First-principles data

Crystal  Symmetry  System  expt.  Functional  Remark  Result
Nb$_4$C$_3$N  Pm$\bar{3}$m  -  -  DFT-PBEsol  -  E$_{form}$ -0.8 eV/atom
yttrium orthoaluminate(11$\bar{2}$0) slab  R$\bar{3}$c  7.9 Å film  -  DFT-PBE  -  conduction band minimum below the vacuum level 2.6 eV
Ni2CuAl3  Cmmm  neutral Cu vacancy, 24-atom cell, from the pure elements  -  PET-OMat-S (machine-learned potential)  -  energy of formation 0.3 eV
ordered Sc$_{0.5}$In$_{0.5}$N(010) slab  C2/m  4.9 Å film  -  DFT-PBEsol  -  work function 3.9 eV
Nb$_3$VSe$_4$Te$_4$  P3m1  -  -  PBE+D3(BJ)  -  density of states within about 0.4 eV of the Fermi energy 0.716 states/eV per atom; spin polarization near E$_F$ -3.53 %; largest on-site spin moment 0.794 Bohr magnetons
ordered Al$_{0.75}$In$_{0.25}$Sb  P$\bar{4}$3m  -  -  DFT-PBE  -  unit-cell parameter a 6.327 Å
Zn3GeO4  R3m  (11-20) surface, 8.5 Å film  -  DFT (r2SCAN)  -  VBM depth below vacuum 5.8 eV
wurtzite cadmium(II) sulfide(11$\bar{2}$0) slab  P6$_3$mc  8.4 Å film  -  DFT-PBE  -  mean nearest-neighbour (NN) spacing 2.505 Å; distance between the top and bottom atomic planes of the slab 6.603 Å; shortest interatomic contact 2.476 Å
SrInCdSb$_2$  P3m1  Sn-for-Sb substitution (next to 1 Cd and 3 In), 16.7% Sn  -  DFT-PBEsol  -  density of states within about 0.4 eV of the Fermi energy 0.273 states/eV per atom
GeSc$_2$Te$_4$  I$\bar{4}$m2  -  -  DFT (r2SCAN)  -  E$_{form}$ -0.9 eV/atom
NiAs-type platinum monobismuthide(11$\bar{2}$0) slab  -  4.3 Å film  -  DFT-PBE  doubtful: it includes the strain energy of another functional's geometry  surface energy 0.5 J m-2
Sn4C3Ge  R3m  -  -  DFT-PBE  -  E$_{form}$ 0.8 eV/atom
Sn$_3$SSe$_5$  P31m  -  -  r2SCAN+rVV10  -  CBM effective mass 0.34 m_0
ordered AlP$_{0.5}$As$_{0.5}$(11$\bar{2}$0) slab  R3m  9.9 Å film  -  DFT-PBEsol  -  surface energy 0.9 J m-2
PbRe$_2$O$_6$  R$\bar{3}$m  -  -  DFT-PBE  -  density of states within about 0.4 eV of the Fermi energy 0.410 states/eV per atom
TiSnSe$_4$  P2/m  -  -  PBE+D3(BJ)  -  density of states within about 0.2 eV of the Fermi energy 0.289 states/eV per atom
ordered In$_{0.4}$Al$_{0.6}$P  Cm  neutral Al-site vacancy (site 1 of 2), 30-atom cell, from the pure elements  -  PET-OMat-S (machine-learned potential)  -  energy of formation 5.0 eV
HfZr$_2$Se$_6$  P$\bar{3}$1m  two-dimensional structure, 1 layer  -  PBE+D3(BJ)  -  cleavage energy E$_{cl}$ 0.4 J m-2
HfZrCo2Ni2Si4  C2/m  -  -  DFT (r2SCAN)  -  cell volume per atom 13 Å³ per atom
Ti$_3$CrN$_4$  Pm$\bar{3}$m  Cl-for-N substitution (next to 6 Ti), 6.25% Cl  -  DFT-PBEsol  -  unit-cell parameter a 4.236 Å; mean dopant-site bond length (CN = 6) 2.335 Å; relative change in volume per atom 4.387 %
ordered Si$_{2.5}$Ge$_{1.5}$C  I$\bar{4}$m2  -  -  optB88-vdW  doubtful: it includes the strain energy of another functional's geometry  E$_{form}$ 0.3 eV/atom
InAl$_5$N$_3$P$_3$  P1  -  -  DFT-PBEsol  -  cell volume per atom 16 Å³ per atom
actinium dihydride  Fm$\bar{3}$m  N-for-H substitution, 1 in 32  -  DFT-PBEsol  -  density of states within about 0.4 eV of the Fermi energy 0.294 states/eV per atom
Si$_2$GeP$_3$  -  two-dimensional structure  -  hybrid DFT (HSE06)  doubtful: it includes the strain energy of another functional's geometry  alloy formation energy referenced to the corresponding GeP and SiP sheets 7.986 meV per atom
rutile germanium oxide(100) slab  P4$_2$/mnm  4.4 Å film  -  TPSS  -  VBM depth below vacuum 8.6 eV
vanadium mononitride  F$\bar{4}$3m  -  VN (Fm-3m): volume 8.77 Å³/atom (diffraction)  DFT (LDA)  -  cell volume per atom 10 Å³ per atom
MnFePdSi  -  slab cut parallel to the (110) plane, about 8 Å thick, with Cu for the outermost Fe  -  DFT-PBEsol  -  magnetization M 1.1 Bohr magnetons per atom
H-phase Ti$_2$AlC(11$\bar{2}$0) slab  -  6.1 Å film  bulk Ti2AlC (MAX phase, P63/mmc): band gap 0 eV (a metal, no gap)  DFT-PBE  -  theoretical band-gap energy 0.0 eV
PtPdSi  I-4m2  (100) surface, 6.0 Å film  -  DFT-PBEsol  doubtful  density of states within about 0.2 eV of the Fermi energy 0.229 states/eV per atom
AlInB$_6$N$_8$  Cm  -  -  DFT-PBEsol  -  cell volume per atom 8 Å³ per atom
Bi2Sb2Se3Te3  Pm  sheet, 2 layers  -  PBE+D3(BJ)  -  mean nearest-neighbour (NN) spacing 2.899 Å; geometric thickness (center to center of the outermost atoms) 17.29 Å; mean spacing of neighbouring layers 9.857 Å
Cs$_2$PtClF$_5$  I4mm  -  -  DFT-PBEsol  -  cell volume per atom 22 Å³ per atom